crystal; space group; system; experiment; method; remark; result
rhombohedral gold vanadium sulfide (AuVS₂); R3̄m, no. 166; pressure: 5 GPa; -; PBEsol+DMFT; -; "largest lasting moment of a d shell in the paramagnet 0.376 μB; largest instantaneous moment of a d shell 1.882 μB; mass enhancement of the quasiparticles 1.344"
trigonal zirconium platinum nickel germanide (Zr₃Pt₂NiGe₃); P3m1, no. 156; ε_biax = +0.5% in the (112̄0) plane; -; HSE06; doubtful; electron effective mass 0.90 m_e
LaAgSeSO8; P3m1; -; -; SCAN; doubtful: it includes the strain energy of another functional's geometry; formation energy -1.7 eV/atom
3R beta-CCuNS; -; -; band gap = 3.6 eV (beta, hexagonal (rhombohedral), powder, UV-visible absorption); HSE06; -; computed band gap 3.5 eV